First-principles data

formula	symmetry	functional	mean atomic volume [Å3/atom]	expt.
FePd	P63/mmc	SevenNet-0 (machine-learned potential)	14.0	-
monoclinic Bi$_3$SbTe$_6$	Pm, monoclinic	PET-MAD-S 1.6+D3(BJ) (machine-learned potential)	34.5	-
trigonal titanium chromium molybdenum nitride TiCr$_2$Mo$_3$N$_6$	P$\bar{3}$1m, trigonal	GGA-PBE	9.4	-
rhombohedral indium sulfide In$_2$S$_3$	R$\bar{3}$c, rhombohedral	GGA-PBE	22.8	volume = 21.83 Å³/atom (diffraction)
TiRuIrAl	P4mm	r²SCAN	14.0	-
BiScSTe2	R3m	PET-OMat-S+D3(BJ) (machine-learned potential)	27.3	-
rhombohedral TiSeTe	R3m, rhombohedral	PBE+D3(BJ)	23.8	-
monoclinic HfY$_2$SiO$_7$	Cm, monoclinic	DFT-LDA	14.0	-
Hf3ZrO8	Immm	SevenNet-0 (machine-learned potential)	12.9	-
NaGaSiGeO6	C2	MACE-MPA-0 (machine-learned potential)	11.5	-
rhombohedral BAlNP	R3m, rhombohedral	GGA-PBEsol	11.4	-
orthorhombic rubidium oxide RbO	Immm, orthorhombic	GGA-PBEsol	21.7	-
orthorhombic ordered Ge$_{0.5}$Si$_{0.5}$O$_2$	C222$_1$, orthorhombic	GGA-PBE	15.3	-
orthorhombic ordered AlP$_{0.25}$Sb$_{0.75}$	Pmm2, orthorhombic	r²SCAN	27.0	-
B27 TiSi	-	DFT-LDA	14.1	-
monoclinic ordered ScSbS$_{1.5}$Te$_{1.5}$	Cm, monoclinic	PET-OMat-S+D3(BJ) (machine-learned potential)	26.6	-
PdSe2	Pa-3	GGA-PBEsol	19.4	PdSe2 (Pbca): volume = 21.20 Å³/atom (diffraction)
monoclinic ordered Al$_{0.625}$Ga$_{0.375}$As$_{0.5}$Sb$_{0.5}$	Pm, monoclinic	AM05	26.4	-
rhombohedral MoSTe	R3m, rhombohedral	SevenNet-l3i5+D3(BJ) (machine-learned potential)	20.3	-
rhombohedral ordered In$_{0.5}$Al$_{1.5}$O$_3$	R3, rhombohedral	SevenNet-l3i5 (machine-learned potential)	9.7	-
Pd4SeS7	R3	PET-OMAD-S (machine-learned potential)	17.1	-
hexagonal potassium gold arsenide K$_5$AuAs$_2$	P6$_3$/mmc, hexagonal	revPBE	37.3	volume = 34.15 Å³/atom (diffraction)
monoclinic scandium yttrium oxide ScYO$_3$	Cm, monoclinic	r²SCAN	13.6	-
pyrite-type PdSb$_2$	-	GGA-PBEsol	22.5	volume = 22.45 Å³/atom (diffraction)